DFT (r2SCAN) run on SnCdLi2S4 (I-42m, #121) finished: unit-cell edge length a = 5.663 angstrom, unit-cell parameter c = 11.32 angstrom, density = 3.415 g/cm³, average nearest-neighbor distance ⟨d_NN⟩ = 2.430 angstrom, shortest Li–X distance (X in the first shell) = 2.425 angstrom, maximum distance from Li to its first-shell neighbors = 2.425 angstrom
hybrid DFT (HSE06) run on Pb3CdSnS5 (R3m), +0.5% uniaxial strain along [0001] finished: unit-cell edge length a = 4.117 angstrom, unit-cell parameter c = 50.78 angstrom, density = 6.770 g/cm³, average nearest-neighbor distance ⟨d_NN⟩ = 2.891 angstrom, shortest Sn–X distance (X in the first shell) = 2.897 angstrom, maximum distance from Sn to its first-shell neighbors = 2.912 angstrom
DFT (PBEsol) run on GaLi2 (Cmcm, #63) (remark: doubtful) finished: unit-cell edge length a = 4.478 angstrom, unit-cell parameter b = 9.317 angstrom, unit-cell parameter c = 4.303 angstrom, average nearest-neighbor distance ⟨d_NN⟩ = 2.627 angstrom; vs measured: a = 4.562, b = 9.542, c = 4.364 Å (diffraction, on the paper's own axes)
hybrid DFT (HSE06) run on Ru3Ti2P2 (R3m, #160) finished: unit-cell edge length a = 4.097 angstrom, unit-cell parameter c = 20.08 angstrom, density = 7.867 g/cm³, average nearest-neighbor distance ⟨d_NN⟩ = 2.462 angstrom
DFT (r2SCAN) run on Pd3PtPb4 (Pm) (remark: doubtful: two programs disagree under PBEsol) finished: unit-cell edge length a = 6.468 angstrom, unit-cell parameter c = 6.496 angstrom
DFT (r2SCAN) run on chalcopyrite AlCuS2 (I-42d, #122), +3% strain applied along the [001] axis finished: unit-cell edge length a = 5.234 angstrom, unit-cell parameter c = 10.79 angstrom, density = 3.474 g/cm³, average nearest-neighbor distance ⟨d_NN⟩ = 2.281 angstrom, shortest Cu–X distance (X in the first shell) = 2.310 angstrom, maximum distance from Cu to its first-shell neighbors = 2.310 angstrom; vs measured: unstrained AlCuS2 (chalcopyrite, I-42d): a = 5.333, c = 10.435 Å (single crystal, X-ray powder diffraction), density 3.47 g/cm³
hybrid DFT (HSE06) run on KZnAs (P63/mmc) finished: unit-cell edge length a = 4.239 angstrom, unit-cell parameter c = 10.35 angstrom, density = 3.699 g/cm³, average nearest-neighbor distance ⟨d_NN⟩ = 2.819 angstrom; vs measured: a = 4.23, c = 10.234 Å (diffraction)
DFT (r2SCAN) run on Cu2NiCa (R3m, #160) finished: unit-cell edge length a = 4.093 angstrom, unit-cell parameter c = 14.41 angstrom, density = 5.382 g/cm³, average nearest-neighbor distance ⟨d_NN⟩ = 2.467 angstrom
DFT (r2SCAN) run on Al2B (P-3m1) finished: unit-cell edge length a = 2.943 angstrom, unit-cell parameter c = 10.04 angstrom, density = 2.855 g/cm³, average nearest-neighbor distance ⟨d_NN⟩ = 2.285 angstrom
DFT (PBEsol) run on Er2Ni2Al (Immm) finished: unit-cell edge length a = 4.106 angstrom, unit-cell parameter b = 5.276 angstrom, unit-cell parameter c = 8.242 angstrom, density = 8.908 g/cm³, average nearest-neighbor distance ⟨d_NN⟩ = 2.618 angstrom
DFT (r2SCAN) run on Al3PO7 (R3m, #160) finished: unit-cell edge length a = 7.700 angstrom, unit-cell parameter c = 6.509 angstrom, density = 3.337 g/cm³, average nearest-neighbor distance ⟨d_NN⟩ = 1.674 angstrom, mean interatomic distance between aluminum and its 5 nearest neighbouring atoms = 1.860 angstrom
DFT (r2SCAN) run on CsLaHgBr6 (P312), at 1 GPa finished: unit-cell edge length a = 7.498 angstrom, unit-cell parameter c = 7.256 angstrom, density = 4.474 g/cm³, average nearest-neighbor distance ⟨d_NN⟩ = 2.913 angstrom, mean La-site bond distance (CN = 6) = 2.940 angstrom
DFT (r2SCAN) run on PdTeSe (P3m1, #156) finished: unit-cell edge length a = 3.922 angstrom, unit-cell parameter c = 5.074 angstrom, density = 7.689 g/cm³, average nearest-neighbor distance ⟨d_NN⟩ = 2.618 angstrom, mean interatomic distance between palladium and its 6 nearest neighbouring atoms = 2.630 angstrom
DFT (r2SCAN) run on LaCO3F (P-62m, #189) finished: unit-cell edge length a = 7.255 angstrom, unit-cell parameter c = 4.922 angstrom, density = 4.838 g/cm³, average nearest-neighbor distance ⟨d_NN⟩ = 1.654 angstrom, shortest F–X distance (X in the first shell) = 2.373 angstrom, maximum distance from F to its first-shell neighbors = 2.646 angstrom
r²SCAN+rVV10 run on GaInSSe (C2/m, #12) finished: unit-cell edge length a = 10.72 angstrom, unit-cell parameter b = 3.852 angstrom, unit-cell parameter c = 10.00 angstrom, density = 5.033 g/cm³, average nearest-neighbor distance ⟨d_NN⟩ = 2.504 angstrom, β (conventional cell) = 109.2 °
DFT (r2SCAN) run on AuRhHf4 (P4/mmm, #123) finished: unit-cell edge length a = 3.239 angstrom, unit-cell parameter c = 11.15 angstrom, density = 14.40 g/cm³, average nearest-neighbor distance ⟨d_NN⟩ = 2.894 angstrom, mean interatomic distance between gold and its 12 nearest neighbouring atoms = 3.057 angstrom
DFT (r2SCAN) run on Ti4C2AsSe (P-6m2, #187) finished: unit-cell edge length a = 3.239 angstrom, unit-cell parameter c = 11.75 angstrom, density = 5.747 g/cm³, average nearest-neighbor distance ⟨d_NN⟩ = 2.284 angstrom
DFT (r2SCAN) run on WC-type MoN finished: unit-cell edge length a = 2.861 angstrom, unit-cell parameter c = 2.842 angstrom, density = 9.062 g/cm³, average nearest-neighbor distance ⟨d_NN⟩ = 2.179 angstrom; vs measured: a = 2.86, c = 2.804 Å (WC type); MoN (hexagonal): density 9.2 g/cm³ (298 K)
DFT (r2SCAN) run on Cu4NbMg (F-43m, #216) finished: unit-cell edge length a = 6.895 angstrom, density = 7.525 g/cm³, average nearest-neighbor distance ⟨d_NN⟩ = 2.577 angstrom
DFT (r2SCAN) run on SnAu2Ba2 (Immm, #71), (100) plane strained biaxially by -3% finished: unit-cell edge length a = 4.980 angstrom, unit-cell parameter b = 6.375 angstrom, unit-cell parameter c = 9.313 angstrom, density = 8.843 g/cm³, average nearest-neighbor distance ⟨d_NN⟩ = 3.056 angstrom, shortest Ba–X distance (X in the first shell) = 3.278 angstrom
DFT (r2SCAN) run on ZnGeO3 (Amm2, #38), +2% strain applied along the [010] axis finished: unit-cell edge length a = 3.006 angstrom, unit-cell parameter b = 5.692 angstrom, unit-cell parameter c = 8.378 angstrom, density = 4.310 g/cm³, average nearest-neighbor distance ⟨d_NN⟩ = 1.808 angstrom, shortest Zn–X distance (X in the first shell) = 2.025 angstrom
DFT (r2SCAN) run on Mo4NbSi (Amm2, #38) finished: unit-cell edge length a = 3.238 angstrom, unit-cell parameter b = 4.332 angstrom, unit-cell parameter c = 13.18 angstrom, density = 9.068 g/cm³, average nearest-neighbor distance ⟨d_NN⟩ = 2.687 angstrom, shortest Si–X distance (X in the first shell) = 2.703 angstrom
DFT (r2SCAN) run on wurtzite CdO (P6_3mc, #186) finished: unit-cell edge length a = 3.652 angstrom, unit-cell parameter c = 5.627 angstrom, density = 6.562 g/cm³, average nearest-neighbor distance ⟨d_NN⟩ = 2.190 angstrom, mean interatomic distance between cadmium and its 4 nearest neighbouring atoms = 2.198 angstrom; vs measured: CdO (Fm-3m): density 8.15 g/cm³ (293 K, crystalline)
DFT (r2SCAN) run on Ir2Zr2Ca (I4/mmm, #139), (001) plane strained biaxially by +3% finished: unit-cell edge length a = 4.645 angstrom, unit-cell parameter c = 10.67 angstrom, density = 8.758 g/cm³, average nearest-neighbor distance ⟨d_NN⟩ = 2.803 angstrom, shortest Ca–X distance (X in the first shell) = 3.520 angstrom, maximum distance from Ca to its first-shell neighbors = 3.537 angstrom
DFT (PBEsol) run on Li2KP (R3m, #160) finished: unit-cell edge length a = 4.320 angstrom, unit-cell parameter c = 17.21 angstrom, density = 1.504 g/cm³, average nearest-neighbor distance ⟨d_NN⟩ = 2.620 angstrom
DFT (r2SCAN) run on ZnPtSr2 (Amm2, #38) finished: unit-cell edge length a = 4.454 angstrom, unit-cell parameter b = 4.514 angstrom, unit-cell parameter c = 11.37 angstrom, density = 6.329 g/cm³, average nearest-neighbor distance ⟨d_NN⟩ = 2.870 angstrom
DFT (r2SCAN) run on Cs3Ag2Cl2Br3 (I4/mmm), -2% uniaxial strain along [110] finished: unit-cell edge length a = 5.120 angstrom, unit-cell parameter c = 28.23 angstrom, density = 4.152 g/cm³, average nearest-neighbor distance ⟨d_NN⟩ = 3.032 angstrom, shortest Br–X distance (X in the first shell) = 2.643 angstrom, maximum distance from Br to its first-shell neighbors = 4.037 angstrom
DFT (r2SCAN) run on FeW3 (R-3m, #166) finished: unit-cell edge length a = 4.395 angstrom, unit-cell parameter c = 10.72 angstrom, density = 16.87 g/cm³, average nearest-neighbor distance ⟨d_NN⟩ = 2.675 angstrom
hybrid DFT (HSE06) run on GaAl2B2P5 (Cm, #8), +4.5% strain applied along the [010] axis finished: unit-cell edge length a = 18.98 angstrom, unit-cell parameter b = 3.721 angstrom, unit-cell parameter c = 4.991 angstrom, density = 2.930 g/cm³, average nearest-neighbor distance ⟨d_NN⟩ = 2.123 angstrom, shortest Ga–X distance (X in the first shell) = 2.329 angstrom
DFT (r2SCAN) run on L13 CuPt3 finished: unit-cell edge length a = 5.453 angstrom, unit-cell parameter b = 7.753 angstrom, unit-cell parameter c = 2.738 angstrom, density = 18.62 g/cm³, average nearest-neighbor distance ⟨d_NN⟩ = 2.726 angstrom, d_min(Pt–any atom) = 2.726 angstrom
r²SCAN+rVV10 run on AlBN2 (Pc), +1.5% uniaxial strain along [001] finished: unit-cell edge length a = 3.115 angstrom, unit-cell parameter b = 5.544 angstrom, unit-cell parameter c = 4.820 angstrom, density = 3.037 g/cm³, average nearest-neighbor distance ⟨d_NN⟩ = 1.571 angstrom, shortest Al–X distance (X in the first shell) = 1.840 angstrom
DFT (r2SCAN) run on zircon VLuO4 finished: unit-cell edge length a = 7.016 angstrom, unit-cell parameter c = 6.215 angstrom, density = 6.294 g/cm³, average nearest-neighbor distance ⟨d_NN⟩ = 1.795 angstrom, mean interatomic distance between lutetium and its 8 nearest neighbouring atoms = 2.325 angstrom; vs measured: a = 7.024, c = 6.232 Å (zircon type), density 6.23 g/cm³ (zircon type)